crystal & space group & system & theory & remark & result & experimental value \\
\hline
InGa4N5 & R3m & +3% biaxial strain in the (0001) plane & LDA & - & conduction-band effective mass 0.10 m_e & - \\
HfSiTe (hafnium silicon telluride) & P4/nmm, #129 & - & PET-MAD-S 1.6 (machine-learned potential) & - & cell volume per atom 22.6 Å³ per atom & volume 21.84 Å³/atom (diffraction) \\
Sc$_{5}$Al$_{2}$N$_{7}$ & R-3m, #166 & - & PBE & - & heat of formation -1.66 eV atom⁻¹ & - \\
TiPtNi2Si4 & Pm & - & PBEsol & - & density ρ 7.056 g/cc; mean nearest-neighbour distance 2.331 angstrom; unit cell dimension a 5.049 angstrom; lattice parameter b 3.511 angstrom; length of lattice vector c 6.447 angstrom; β (conventional cell) 103.3 degrees & - \\
HfZrTi$_{2}$N$_{4}$ & Pmmm, #47 & +0.8% biaxial strain in the (010) plane & PBE & - & cell volume per atom 11.0 Å³ per atom & - \\
La3ScO6 & Cm & - & r²SCAN+rVV10 & - & heat of formation -3.70 eV atom⁻¹ & - \\
cubic copper(I) sulfide & - & - & PBE+D4 & - & computed band-gap energy 0.00 eV & Cu2S (chalcocite, orthorhombic): band gap 1.2 eV (direct) \\
NaBaBi & P-62m & - & PBEsol & - & unit cell dimension a 8.560 angstrom; length of lattice vector c 5.102 angstrom; density ρ 5.682 g/cc; mean nearest-neighbour distance 3.389 angstrom; distance from bismuth to the closest atom in its first coordination shell 3.280 angstrom; longest Bi bond length in the first coordination shell 3.620 angstrom & a = 8.591, c = 5.091 Å (diffraction) \\
OsRhAl$_{2}$ & Fm-3m, #225 & - & PBEsol & - & elastic modulus C$_{44}$ 134.4 GPa; Poisson's ratio (Hill) 0.263; isotropic aggregate V$_{P}$ 6.098 km/s; aggregate shear-wave velocity V$_{S}$ 3.457 km/s; Debye temperature from elastic wave velocities 482.6 K & - \\
α-germanium monosulfide & - & - & GW (G0W0@PBEsol) & - & computed direct gap E$_{g}$,dir 1.510 eV & smallest direct gap 1.59 eV (single crystal, 295 K, photoreflectance) \\
ZrCl$_{4}$ (zirconium tetrachloride) & P2/c, #13 & at 1.5 GPa & HSE06 & - & computed band-gap energy 4.58 eV & - \\
wurtzite magnesium telluride & - & -1.5% biaxial strain in the (0001) plane & optB88-vdW & - & cell volume per atom 33.9 Å³ per atom & unstrained MgTe (P63mc): volume 32.42 Å³/atom (diffraction) \\
NaLiB$_{2}$O$_{4}$ & I-4, #82 & -3.6% uniaxial strain along [110], other dimensions held & SCAN & - & conduction-band effective mass 0.67 m_e & - \\
InGaAlP$_{3}$ & P3m1, #156 & - & PBE & - & conduction-band effective mass 0.13 m_e & - \\
ordered Ga$_{0.875}$Al$_{0.125}$N & Cm, #8 & -1.5% uniaxial strain along [010], other dimensions held & PBE & - & hole eff. mass (directional harmonic avg.) 0.474 m_e; strain energy per atom 2.836 meV atom⁻¹; uniaxial tensile stress (negative in compression) -5.100 GPa & - \\
ordered W$_{0.5}$Mo$_{0.5}$Te$_{2}$ & Cm, #8 & +2% biaxial strain in the (100) plane, other dimensions held & PBEsol & - & computed band-gap energy 0.65 eV & - \\
Be$_{5}$Hf & P6/mmm, #191 & - & PW91 & - & average DOS within approximately ±0.2 eV of the Fermi level 0.231 states/eV per atom & - \\
TlIn2P3 & P3m1 & +1.5% uniaxial strain along [1-100] & SevenNet-l3i5 (machine-learned potential) & - & cell volume per atom 27.1 Å³ per atom & - \\
ordered WS$_{1.5}$Se$_{0.5}$ & - & 2D slab, +1% uniaxial strain in its plane, at right angles to a shortest lattice vector, other dimensions held & PBEsol & - & computed direct gap E$_{g}$,dir 1.786 eV & - \\
TiMo2ReS8 & No. 156 & - & LDA & - & maximum atom-resolved spin moment 0.001 Bohr magnetons & - \\
AgTlV$_{2}$O$_{6}$ & C2/c, #15 & - & r2SCAN & - & maximum atom-resolved spin moment 0.000 Bohr magnetons & - \\
KNi$_{2}$In$_{9}$ & P6/mmm, #191 & -1% biaxial strain in the (11-20) plane & PET-OMat-S (machine-learned potential) & - & cell volume per atom 24.7 Å³ per atom & unstrained KNi2In9 (P6/mmm): volume 23.64 Å³/atom (293 K, diffraction) \\
In4N3As & P3m1 & - & PBEsol & - & density ρ 6.609 g/cc; mean nearest-neighbour distance 2.218 angstrom; unit cell dimension a 3.673 angstrom; length of lattice vector c 12.39 angstrom; mean distance between the nitrogen site and the 4 closest atoms 2.196 angstrom & - \\
Fe$_{2}$TeO$_{6}$ (iron tellurate) & P4$_{2}$/mnm, #136 & spins alternating (100) planes & PBE & doubtful: it includes the strain energy of another functional's geometry & E − E$_{FM}$ (reference started ferromagnetic) -2.69 meV per Fe atom & - \\
PtAgRu$_{4}$ & P4/mmm, #123 & - & r2SCAN & - & average DOS within approximately ±0.2 eV of the Fermi level 1.184 states/eV per atom; electron spin polarization in an energy window around E$_{F}$ -10.82 %; maximum atom-resolved spin moment 1.176 Bohr magnetons & - \\
PbAl2HfO6 & R32 & - & r2SCAN & - & cell volume per atom 10.4 Å³ per atom & - \\
ordered MgSe$_{0.75}$S$_{0.25}$ & P-43m, #215 & - & PBE & - & computed direct gap E$_{g}$,dir 2.767 eV & - \\
InAl$_{3}$B$_{2}$N$_{6}$ & P3m1, #156 & - & PBE & - & computed band-gap energy 0.98 eV & - \\
GaAlNP & Pmm2, #25 & - & LDA & doubtful & average DOS within approximately ±0.2 eV of the Fermi level 0.040 states/eV per atom & - \\
BP & F-43m & on the lattice of BAs & PBE+D3 & - & hole eff. mass (directional harmonic avg.) 0.280 m_e & - \\
fluorite-type Al$_{2}$Cu & Fm-3m, #225 & started as I4/mmm & MACE-MPA-0 (machine-learned potential) & - & cell volume per atom 16.2 Å³ per atom & Al2Cu (I4/mcm): volume 14.96 Å³/atom (diffraction) \\
Mo2Ti2CN & Pm & - & MACE-MPA-0 (machine-learned potential) & - & cell volume per atom 12.3 Å³ per atom & - \\